compound & space group & case & functional & remark & result & experimental value \\
\hline
Au4Pd3 & Immm, no. 71 & - & PET-MAD-S 1.6 (machine-learned potential) & - & E_f -0.08 eV/atom & - \\
CoWP2 & P63/mmc, no. 194 & - & r2SCAN & - & V/N 13.1 Å3/atom & - \\
Ni2Cu3Ag3Al2 & Pm, no. 6 & - & LDA & - & density of electronic states g(E) within roughly 0.4 eV on either side of the Fermi level 0.658 states/eV per atom; largest atomic spin magnetic moment 0.007 Bohr magnetons & - \\
MgPd2Zn & Immm & - & PBEsol & - & θD from the mean sound velocity 346.1 K & - \\
hexagonal delafossite YCuO2 & - & (11-20)-oriented surface, 3.5 Å thick film & LDA & - & ionization potential (IP) 5.40 eV & - \\
RbLi2F3 & I4/mmm, no. 139 & V_Li^{0}, 30-atom simulation cell & r2SCAN & - & avg. 1NN radial relaxation around the defect (+ outward, − inward) 0.191 Å; maximum change in position of a host atom 0.320 Å & - \\
La2CuSbS5 & Ima2 & P substituting for Sb, 1 in 4 & HSEsol & - & theoretical maximum gap around the Fermi energy 2.300 eV; theoretical highest occupied to lowest unoccupied eigenvalue gap 2.300 eV & undoped La2CuSbS5 (Ima2): band gap 2.06 eV \\
Mg2Rh & C2/m & - & r2SCAN & - & density of electronic states g(E) within roughly 0.4 eV on either side of the Fermi level 0.316 states/eV per atom & - \\
Ta2AuAl & P4mm, no. 99 & (110)-oriented surface, 4.0 Å thick film & HSE06 & doubtful & work function Φ 4.61 eV & - \\
WC-type ZrTe & - & Ca_Zr, 25% Ca-doped & r2SCAN+SOC & - & density of electronic states g(E) within roughly 0.4 eV on either side of the Fermi level 0.674 states/eV per atom & - \\
ScIn6GaN8 & Pm, no. 6 & V_N^{0} (site 7 of 8), 32-atom cell, μi = μi(pure element) & PBEsol & - & E_form 2.15 eV & - \\
PdP3 & Im-3, no. 204 & S_P, 1 out of 24 & r2SCAN & - & density of electronic states g(E) within roughly 0.4 eV on either side of the Fermi level 0.361 states/eV per atom & - \\
Mg5VO6 & C2/m & (010) surface, 4.5 Å film & r2SCAN+D3(BJ)-ATM & - & largest atomic spin magnetic moment 1.580 Bohr magnetons & - \\
Sc5IrNi4 & P4/mmm, no. 123 & (110)-oriented surface, 6.6 Å thick film & HSE06 & - & work function Φ 3.70 eV & - \\
SrZnSbF & P4/nmm, no. 129 & - & r2SCAN & - & lattice parameter a 4.298 Å; length of lattice vector c 9.459 Å & - \\
Pb2RuBiO6 & P21/c, no. 14 & (001)-oriented surface, 4.2 Å thick film & PBEsol & not the ground state & net spin moment 0.10 μB per atom & - \\